According to an estimate of Ce³⁺'s light (r2SCAN+U ΔSCF and a learned potential's force constants), NaYI4 (P2/m) has an estimated ΔE_Stokes(Ce³⁺) of 0.17 eV and an estimated spectral width of each of the two luminescence bands of trivalent cerium at 300 K of 156 meV.
According to an estimate of Ce³⁺'s light (r2SCAN+U ΔSCF and a learned potential's force constants), Ba2MgF6 (I4/mmm) has an estimated ΔE_Stokes(Ce³⁺) of 0.58 eV and an estimated spectral width of each of the two luminescence bands of trivalent cerium at 300 K of 300 meV.
According to an estimate of Ce³⁺'s light (r2SCAN+U ΔSCF and a learned potential's force constants), NaCaLuF6 (P3) has an estimated ΔE_Stokes(Ce³⁺) of 0.28 eV and an estimated spectral width of each of the two luminescence bands of trivalent cerium at 300 K of 212 meV.
At the an estimate of Ce³⁺'s light (r2SCAN+U ΔSCF and a learned potential's force constants) level, elpasolite Cs2NaGdBr6 shows an estimated ΔE_Stokes(Ce³⁺) of 0.09 eV and an estimated spectral width of each of the two luminescence bands of trivalent cerium at 300 K of 118 meV.
According to an estimate of Ce³⁺'s light (PBEsol ΔSCF and a learned potential's force constants), scheelite lutetium lithium fluoride has an estimated ΔE_Stokes(Ce³⁺) of 0.11 eV and an estimated spectral width of each of the two luminescence bands of trivalent cerium at 300 K of 134 meV.
According to an estimate of Ce³⁺'s light (r2SCAN+U ΔSCF and a learned potential's force constants), La2SiO4(CN2) (P21/c) has an estimated ΔE_Stokes(Ce³⁺) of 0.17 eV and an estimated spectral width of each of the two luminescence bands of trivalent cerium at 300 K of 168 meV.
According to an estimate of Ce³⁺'s light (r2SCAN+U ΔSCF and a learned potential's force constants), CaY2BeO5 (Pna21) has an estimated ΔE_Stokes(Ce³⁺) of 0.40 eV and an estimated spectral width of each of the two luminescence bands of trivalent cerium at 300 K of 263 meV.
According to an estimate of Ce³⁺'s light (r2SCAN+U ΔSCF and a learned potential's force constants), barium hexafluorophosphate (Ba(PF6)2) (P-4m2) has an estimated ΔE_Stokes(Ce³⁺) of 0.33 eV and an estimated spectral width of each of the two luminescence bands of trivalent cerium at 300 K of 221 meV.
According to an estimate of Ce³⁺'s light (r2SCAN+U ΔSCF and a learned potential's force constants), GdAlO3 perovskite (Pnma) has an estimated ΔE_Stokes(Ce³⁺) of 0.24 eV and an estimated spectral width of each of the two luminescence bands of trivalent cerium at 300 K of 205 meV.
According to an estimate of Ce³⁺'s light (PBEsol ΔSCF and a learned potential's force constants), CsGdMgS3 (Cmcm) has an estimated ΔE_Stokes(Ce³⁺) of 0.16 eV and an estimated spectral width of each of the two luminescence bands of trivalent cerium at 300 K of 158 meV.
According to an estimate of Ce³⁺'s light (PBEsol ΔSCF and a learned potential's force constants), yttrium monoaluminate (YAlO3) (Pnma) has an estimated ΔE_Stokes(Ce³⁺) of 0.20 eV and an estimated spectral width of each of the two luminescence bands of trivalent cerium at 300 K of 182 meV.
According to an estimate of Ce³⁺'s light (r2SCAN+U ΔSCF and a learned potential's force constants), yavapaiite-type BaGe(PO4)2 has an estimated ΔE_Stokes(Ce³⁺) of 0.06 eV and an estimated spectral width of each of the two luminescence bands of trivalent cerium at 300 K of 100 meV.